Simulation summary

At the DFT-r2SCAN level, La3Cu2 (C2/m) (remark: the magnetic order is undecided) shows a largest atomic magnetic moment of 0.15 μ_B, a μ0M of 0.00 T, an absolute value of the spin polarization at EF of 0.00 % and an energy gain of the FM state over the most stable alternative spin configuration of 3 meV per magnetic atom.
At the r2SCAN+U level, rhombohedral CaNi3(CO3)4 (R32, No. 155) (remark: the magnetic order is undecided) shows a largest atomic magnetic moment of 1.72 μ_B, a μ0M of 0.12 T and an energy gain of the FM state over the most stable alternative spin configuration of -1 meV per magnetic atom.
According to r2SCAN+U, cubic CeMn3Cr4O12 (Im-3, No. 204) has a largest atomic magnetic moment of 3.44 μ_B, a μ0M of 1.32 T and an energy gain of the FM state over the most stable alternative spin configuration of -10 meV per magnetic atom.
According to DFT-r2SCAN, monoclinic AgCrF4 (P21/c, No. 14) has a largest atomic magnetic moment of 2.36 μ_B, a μ0M of 0.00 T and an energy gain of the FM state over the most stable alternative spin configuration of -11 meV per magnetic atom.
According to r2SCAN+U, MnNb2O6 (Pbcn) has a largest atomic magnetic moment of 4.21 μ_B, a μ0M of 0.00 T and an energy gain of the FM state over the most stable alternative spin configuration of -1 meV per magnetic atom.
At the DFT-r2SCAN level, cubic Fe6CuInN2 (Fm-3m, No. 225) (remark: the magnetic order is undecided) shows a largest atomic magnetic moment of 2.33 μ_B, a μ0M of 1.48 T, an absolute value of the spin polarization at EF of 81 % and an energy gain of the FM state over the most stable alternative spin configuration of 1.6 meV per magnetic atom.
According to DFT-r2SCAN, orthorhombic CaVO3 (Pnma, No. 62) (remark: the magnetic order is undecided) has a largest atomic magnetic moment of 0.81 μ_B, a μ0M of 0.22 T, an absolute value of the spin polarization at EF of 100 % and an energy gain of the FM state over the most stable alternative spin configuration of 4 meV per magnetic atom.
At the r2SCAN+rVV10 level, orthorhombic Ce2ZnAs4 (Cmm2, No. 35) (remark: the magnetic order is undecided) shows a largest atomic magnetic moment of 0.83 μ_B, a μ0M of 0.00 T, an absolute value of the spin polarization at EF of 1 % and an energy gain of the FM state over the most stable alternative spin configuration of -1 meV per magnetic atom.
At the DFT-r2SCAN level, orthorhombic UIrSi (Pnma, No. 62) shows a largest atomic magnetic moment of 1.89 μ_B, a μ0M of 0.00 T, an absolute value of the spin polarization at EF of 0.00 % and an energy gain of the FM state over the most stable alternative spin configuration of -58 meV per magnetic atom.
In experiments on DyMn2Si2 (I4/mmm), the saturation moment per atom is 1.31 μB (ThCr2Si2 type, powder, 4.2 K, at 20 kOe, Faraday method). According to DFT-r2SCAN, DyMn2Si2 (I4/mmm) (remark: 4f moments left out) has a largest atomic magnetic moment of 2.36 μ_B, a μ0M of 0.00 T, an absolute value of the spin polarization at EF of 0.00 % and an energy gain of the FM state over the most stable alternative spin configuration of -30 meV per magnetic atom.
When LuMnSi (Pnma) is measured, the ordered moment is 2.18 μB (for Mn, at 2 K, by neutron diffraction). According to DFT-r2SCAN, LuMnSi (Pnma) has a largest atomic magnetic moment of 3.49 μ_B, a μ0M of 0.00 T, an absolute value of the spin polarization at EF of 0.00 % and an energy gain of the FM state over the most stable alternative spin configuration of -123 meV per magnetic atom.
According to DFT-r2SCAN, Hf2Mn3Ni (P63/mmc) has a largest atomic magnetic moment of 3.16 μ_B, a μ0M of 0.99 T, an absolute value of the spin polarization at EF of 53 % and an energy gain of the FM state over the most stable alternative spin configuration of 13 meV per magnetic atom.
As measured, CoSn(BO3)2 (R-3) has a saturation moment per atom of 0.213 μB (powder, in a saturating field, 1.8 K, saturation magnetization in fields up to 14 T). At the r2SCAN+U level, CoSn(BO3)2 (R-3) (remark: the magnetic order is undecided) shows a largest atomic magnetic moment of 2.66 μ_B, a μ0M of 0.36 T and an energy gain of the FM state over the most stable alternative spin configuration of 0.0 meV per magnetic atom.
According to r2SCAN+U, triclinic Cu5Zn6V6O26 (P-1, No. 2) (remark: the magnetic order is undecided) has a largest atomic magnetic moment of 0.70 μ_B, a μ0M of 0.02 T and an energy gain of the FM state over the most stable alternative spin configuration of -2 meV per magnetic atom.
At the r2SCAN+U+rVV10 level, tetragonal CaCo2O4 (I41/a, No. 88) shows a largest atomic magnetic moment of 1.78 μ_B, a μ0M of 0.00 T and an energy gain of the FM state over the most stable alternative spin configuration of -31 meV per magnetic atom.
At the DFT-r2SCAN level, SrV2O5 (Pmmn) shows a largest atomic magnetic moment of 0.69 μ_B, a μ0M of 0.00 T and an energy gain of the FM state over the most stable alternative spin configuration of -21 meV per magnetic atom.
According to DFT-r2SCAN, B11 TiAg (P4/nmm) (remark: the magnetic order is undecided) has a largest atomic magnetic moment of 0.31 μ_B, a μ0M of 0.00 T, an absolute value of the spin polarization at EF of 0.00 % and an energy gain of the FM state over the most stable alternative spin configuration of -1 meV per magnetic atom.
At the DFT-r2SCAN level, tetragonal Ba3Gd2O7 (I4/mmm, No. 139) (remark: the magnetic order is undecided) shows a largest atomic magnetic moment of 6.61 μ_B, a μ0M of 0.65 T, an absolute value of the spin polarization at EF of 100 % and an energy gain of the FM state over the most stable alternative spin configuration of 2 meV per magnetic atom.
According to r2SCAN+U, monoclinic SrLaMnTaO6 (Pc, No. 7) has a largest atomic magnetic moment of 4.22 μ_B, a μ0M of 0.00 T and an energy gain of the FM state over the most stable alternative spin configuration of -5 meV per magnetic atom.
According to DFT-r2SCAN, TlCa2IrO6 (C2/m) has a largest atomic magnetic moment of 0.77 μ_B, a μ0M of 0.00 T and an energy gain of the FM state over the most stable alternative spin configuration of -18 meV per magnetic atom.
At the r2SCAN+rVV10 level, trigonal Fe2Zn (P-3m1, No. 164) shows a largest atomic magnetic moment of 2.55 μ_B, a μ0M of 1.54 T, an absolute value of the spin polarization at EF of 28 % and an energy gain of the FM state over the most stable alternative spin configuration of 70 meV per magnetic atom.
According to r2SCAN+U, Li4CrCl6F (R3) (remark: the magnetic order is undecided) has a largest atomic magnetic moment of 2.75 μ_B, a μ0M of 0.00 T and an energy gain of the FM state over the most stable alternative spin configuration of 0.0 meV per magnetic atom.
At the DFT-r2SCAN level, monoclinic V2Cr2C3 (C2/m, No. 12) shows a largest atomic magnetic moment of 1.39 μ_B, a μ0M of 0.00 T, an absolute value of the spin polarization at EF of 0.00 % and an energy gain of the FM state over the most stable alternative spin configuration of -46 meV per magnetic atom.
At the DFT-r2SCAN level, orthorhombic ErFeC2 (Amm2, No. 38) (remark: 4f moments left out) shows a largest atomic magnetic moment of 1.63 μ_B, a μ0M of 0.00 T, an absolute value of the spin polarization at EF of 0.00 % and an energy gain of the FM state over the most stable alternative spin configuration of -6 meV per magnetic atom.
According to r2SCAN+rVV10, cubic Ti3Zn2O (P4132, No. 213) (remark: the magnetic order is undecided) has a largest atomic magnetic moment of 0.30 μ_B, a μ0M of 0.22 T, an absolute value of the spin polarization at EF of 39 % and an energy gain of the FM state over the most stable alternative spin configuration of 2 meV per magnetic atom.
According to DFT-r2SCAN, hexagonal Sc5Al4 (P63/mcm, No. 193) (remark: the magnetic order is undecided) has a largest atomic magnetic moment of 0.11 μ_B, a μ0M of 0.04 T, an absolute value of the spin polarization at EF of 10 % and an energy gain of the FM state over the most stable alternative spin configuration of 0.0 meV per magnetic atom.
Experiment gives FeTiO3 (R-3) an ordered moment of 4 μB (for Fe, approximate, neutron diffraction). According to r2SCAN+U, triclinic iron(II) titanate (FeTiO3) (P-1, No. 2) has a largest atomic magnetic moment of 3.42 μ_B, a μ0M of 0.00 T and an energy gain of the FM state over the most stable alternative spin configuration of -3 meV per magnetic atom.
According to DFT-r2SCAN, BaLaBi (I4/mmm) (remark: the magnetic order is undecided) has a largest atomic magnetic moment of 0.42 μ_B, a μ0M of 0.08 T, an absolute value of the spin polarization at EF of 48 % and an energy gain of the FM state over the most stable alternative spin configuration of 1 meV per magnetic atom.
According to DFT-r2SCAN, Y3Te2 (R-3m) (remark: the magnetic order is undecided) has a largest atomic magnetic moment of 0.16 μ_B, a μ0M of 0.00 T, an absolute value of the spin polarization at EF of 0.00 % and an energy gain of the FM state over the most stable alternative spin configuration of 0.0 meV per magnetic atom.
Measurements on CaMnO3 (Pnma) find an ordered moment of 2.7 μB (perovskite, for Mn, 97% of Mn as Mn4+). At the DFT-r2SCAN level, orthorhombic calcium manganite (CaMnO3) (Pnma, No. 62) shows a largest atomic magnetic moment of 2.41 μ_B, a μ0M of 0.00 T and an energy gain of the FM state over the most stable alternative spin configuration of -39 meV per magnetic atom.
In the lab, Fe3Ga (Fm-3m) shows an ordered moment of 1.7 μB (for Fe). At the DFT-r2SCAN level, D03 Fe3Ga shows a largest atomic magnetic moment of 2.71 μ_B, a μ0M of 1.84 T, an absolute value of the spin polarization at EF of 72 % and an energy gain of the FM state over the most stable alternative spin configuration of 113 meV per magnetic atom.
At the DFT-r2SCAN level, Ni5Ir (C2/m) shows a largest atomic magnetic moment of 0.91 μ_B, a μ0M of 0.83 T, an absolute value of the spin polarization at EF of 71 % and an energy gain of the FM state over the most stable alternative spin configuration of 54 meV per magnetic atom.